[BLYP] InAuPd in Imma: calculated band gap = 0.00 eV
[PBEsol] Bi2Ge2O7 in C2/m: volume = 14.9 Å³ per atom
[LDA] AlGa2N3 in I-4m2, (110)-plane biaxial strain: -2.25%: energy relative to the unstrained cell = 10.29 meV/atom, mean in-plane stress, positive in tension = -6.649 GPa
[r²SCAN] In2AlGaSbAs3 in Cm: calculated smallest direct gap = 0.533 eV
[B1WC] BiMgRb in P4/nmm: calculated smallest direct gap = 1.180 eV
[LDA] CdSiN2 in I-42d, (001)-plane biaxial strain: -1.2% (remark: without LO-TO splitting): top optical phonon = 917 cm⁻¹
[PBEsol] AlAgS2 in R-3m, -1.2% uniaxial strain parallel to [1-100]: lowest optical phonon at the zone centre (negative if imaginary) = 67.06 cm⁻¹
[rVV10] Mo2SSe2Te in P3m1 (remark: without LO-TO splitting): top optical phonon = 353 cm⁻¹
[r²SCAN] SnMgCa in F-43m: volume = 30.3 Å³ per atom [measured: SnMgCa (Pnma): volume = 26.68 Å³/atom (diffraction)]
[PET-OMat-S (machine-learned potential)] NiAuBi3 in P21/m: volume = 25.4 Å³ per atom
[r²SCAN] Al2CaC2 in P-3m1: energy of formation = -0.41 eV per atom
[PBEsol] ZnSr2BaSi2O8 in P-3m1, under biaxial strain of -2.25% in the (11-20) plane, other dimensions fixed: lowest optical phonon at the zone centre (negative if imaginary) = -26.99 cm⁻¹, mean electronic relative permittivity = 3.595, long-wavelength refractive index (mean over directions) = 1.896